First-principles data

Calculations on monoclinic Ba2BiTaO6 (-4.5% [010] uniaxial strain) with hybrid DFT (HSE06) yield a theoretical electronic band gap of 3.19 eV. Experiment gives Ba2BiTaO6 (R-3) a band gap of 3.2 eV (film, 40 nm, optical absorption).